First-principles data

In experiments on PtSi (Pnma), the formation enthalpy is -120 kJ/mol (298.15 K). According to SevenNet-l3i5 (machine-learned potential), PtSi [P63mc] (remark: doubtful: it relaxed to a cell whose proportions differ from the given one's by over 8%) has an energy of formation of -0.4 eV/atom.
At the PET-OMAD-S (machine-learned potential) level, ordered In0.5Ga0.5P [P3m1] shows an energy of formation of -0.3 eV/atom.
According to vdW-DF2, Ga4Sb3Bi [Cm] (ordered Cm structure with 46% unlike-atom pairs) has an energy of formation of -0.1 eV/atom.
According to revPBE, HfZrMo2N4 [C2] (remark: doubtful: it includes the strain energy of another functional's geometry) has an energy of formation of -0.8 eV/atom.
At the MACE-MPA-0 (machine-learned potential) level, Nb2SSe2Te [P3m1] (ordered P3m1 structure with 19% unlike-atom pairs) (remark: doubtful: it includes the strain energy of another functional's geometry) shows an energy of formation of -0.8 eV/atom.
At the DFT (LDA) level, InScNAs [P3m1] shows an energy of formation of -0.8 eV/atom.
At the DFT (LDA) level, ZrTi2Cr2N5 [R3m] (remark: doubtful: it includes the strain energy of another functional's geometry) shows an energy of formation of -1.5 eV/atom.
At the SCAN level, CSi13 [R3] shows an energy of formation of 0.1 eV/atom.